Experimentally, unstrained Bi3Se4 (R-3m) has a volume of 29.67 Å³/atom (diffraction).
Q: What does PBE+D3(BJ) give for Bi3Se4 (R-3m) (-0.8% uniaxial strain along [1-100])?
A: The cell volume per atom is 28.3 Å³/atom.

Task: estimate the PBEsol result for ScAlN2 (C2/m).
Answer: lowest Γ-point phonon frequency excluding acoustic modes (imaginary reported as negative) 217.4 cm-1 and average electronic part of the relative permittivity 8.097

Q: What does PBE give for Mg$_6$ZnO$_7$ (R$\bar{3}$m, No. 166) (+1.2% biaxial strain parallel to (0001))?
A: The lattice strain perpendicular to the (0001) planes is -0.482 %.

Q: What does PBE+rVV10L give for CaTi$_2$O$_5$ (Pmmn, No. 59) (remark: doubtful)?
A: The direction-averaged hole mass m$_h$ (harmonic mean) is 1.878 m_e.

Q: What does PET-OMat-S (machine-learned potential) give for LiPbTiH6 (F-43m)?
A: The formation energy from the elements is 0.08 eV per atom.

Q: What does PBE0@PBE give for ordered Ge$_{0.5}$Si$_{0.5}$O$_2$ (Cmmm, No. 65) (-3% biaxial strain parallel to (001))?
A: The calculated lowest direct bandgap is 6.300 eV.

In experiments on PtGe (Pnma), the volume is 16.14 Å³/atom (diffraction).
Task: estimate the PBEsol result for MnP-type PtGe (Pnma).
Answer: cell volume per atom 16.2 Å³/atom

Task: estimate the PBEsol result for PdPtGeSi (Pm).
Answer: cell volume per atom 15.4 Å³/atom

Experiment gives Ag (P63/mmc) a volume of 17.81 Å³/atom (diffraction).
Task: estimate the PBE result for hexagonal close-packed silver.
Answer: cell volume per atom 17.9 Å³/atom

Q: What does PBE give for a 2D sheet of magnesium bromide (MgBr$_2$)?
A: The calculated lowest direct bandgap is 4.906 eV.

Q: What does GFN1-xTB (tight binding) give for CSi3 (Imm2)?
A: The cell volume per atom is 16.2 Å³/atom.

Q: What does SCAN give for Ga$_2$NAs (P3m1, No. 156)?
A: The D(E) averaged from about 0.2 eV below to about 0.2 eV above E$_F$ is 0.121 states/eV per atom.

Task: estimate the PBEsol result for HfSnS4 (Cmmm) (-2.4% biaxial strain in the (001) plane).
Answer: D(E) averaged from about 0.2 eV below to about 0.2 eV above E$_F$ 0.098 states/eV per atom, strain energy per atom 10.81 meV per atom and avg. in-plane stress (+ = tension) -3.173 GPa

In experiments on unstrained V2O3 (R-3c), the volume is 9.86 Å³/atom (diffraction).
Task: estimate the PET-MAD-S 1.6 (machine-learned potential) result for vanadium sesquioxide (V$_2$O$_3$) (R$\bar{3}$m, No. 166) (-1.6% biaxial strain parallel to (0001)).
Answer: cell volume per atom 18.4 Å³/atom

Q: What does PBE give for ordered Sn$_{0.25}$Si$_{0.75}$O$_2$ (Pmm2, No. 25) (uniaxial strain ∥ [001]: +1%)?
A: The calculated electronic band gap is 2.98 eV.

Task: estimate the PET-OMat-S (machine-learned potential) result for Cr$_2$CoGa (Fm$\bar{3}$m, No. 225).
Answer: bulk modulus B 158 GPa